NiGe<sub>2</sub> [Cmce], -2% biaxial strain in the (001) plane
functional: DFT-r2SCAN
remark: doubtful
energy relative to the unstrained cell: 9.405 meV/atom

Ba<sub>2</sub>VTaO<sub>6</sub> [P4/mmm]
functional: DFT-PBEsol
bulk modulus: 167 GPa

Ti [Fm-3m], at 2 GPa
functional: DFT-PBE
density of states within about 0.2 eV of the Fermi level: 1.688 states/eV per atom
mean Fermi velocity: 3.444 10⁵ m/s
enthalpy relative to the P6/mmm structure: 67.87 meV/atom

Pt<sub>4</sub>Sn<sub>3</sub>Si<sub>3</sub> [P-6m2]
functional: PET-MAD-S 1.6 (machine-learned potential)
remark: without LO-TO splitting
top optical phonon: 258 cm-1

WSe3 [P4/nmm]
functional: DFT-PBE
remark: doubtful
density of states within about 0.2 eV of the Fermi level: 0.311 states/eV per atom

Na2YTe2F [Cmmm]
functional: DFT-PBE
calculated smallest direct gap: 1.303 eV

MoRu<sub>2</sub>Al [Fm-3m]
functional: PET-OMat-S (machine-learned potential)
energy of formation: -0.31 eV/atom

LaMn3As3 [P63/mmc]
functional: DFT-PBE
energy of formation: -0.39 eV/atom

GdCo<sub>5</sub>As<sub>2</sub>P [Cmcm]
functional: PBE+U
energy of formation: -0.53 eV/atom

SnBiSbTe<sub>4</sub>, ultrathin sheet
functional: PBE0@PBE
ionization energy: 5.47 eV

PbZnSSe [P4/mmm]
functional: SCAN
remark: doubtful: it includes the strain energy of another functional's geometry
energy of formation: -0.39 eV/atom

Cd<sub>3</sub>ZnTe<sub>2</sub>Se<sub>2</sub> [Amm2], -3.6% uniaxial strain along [001]
functional: vdW-DF-cx
mean electron mass: 0.07 m_e

TiTaNbC<sub>3</sub> [P3m1]
functional: DFT-r2SCAN
energy of formation: -0.85 eV/atom

SrSnZr<sub>2</sub>O<sub>6</sub> [Pmm2]
functional: SevenNet-l3i5 (machine-learned potential)
bulk modulus: 101 GPa

H4FeO2Cl2 [C2/m]
functional: SevenNet-l3i5 (machine-learned potential)
volume: 13.3 Å³/atom
experiment: volume = 12.57 Å³/atom (diffraction)

Li<sub>2</sub>VSe<sub>2</sub> [P-4m2], spins ferromagnetic
functional: DFT (LDA)
net moment: 0.57 μB/atom

Zr<sub>2</sub>TiN<sub>3</sub> [I4/mmm]
functional: DFT-PBEsol
density: 6.787 g/cm³
mean distance to the nearest neighbour: 2.172 Å
lattice constant a: 3.159 Å
lattice constant c: 13.36 Å
mean distance from the Zr site to its 6 nearest neighbours: 2.238 Å

InAlSb2 [P3m1], +0.5% biaxial strain in the (0001) plane
functional: RPBE
remark: doubtful: the gap is so narrow that the bands may be crossed or inverted
calculated smallest direct gap: 0.072 eV

WS<sub>3</sub> [P6/mmm], at 4 GPa
functional: PET-OMAD-S (machine-learned potential)
volume: 25.7 Å³/atom

WSeO<sub>6</sub> [P4mm]
functional: DFT-PBEsol
bulk modulus: 103 GPa

Pb2Ge2SeTe3 [Pmmm]
functional: MACE-MPA-0 (machine-learned potential)
lowest optical phonon at the zone centre (negative if imaginary): -132.1 cm⁻¹

Hf<sub>4</sub>S<sub>7</sub>Se [P3m1], -1.5% biaxial strain in the (0001) plane
functional: revPBE
calculated band gap: 0.67 eV

NaCuGa<sub>2</sub>O<sub>4</sub> [P-6m2]
functional: PW91
calculated band gap: 0.00 eV

La<sub>2</sub>RuTiO<sub>6</sub> [R-3]
functional: DFT-PBE
density: 6.969 g/cm³
mean distance to the nearest neighbour: 2.072 Å
lattice constant a: 5.710 Å
lattice constant c: 13.24 Å
mean distance from the Ti site to its 6 nearest neighbours: 1.973 Å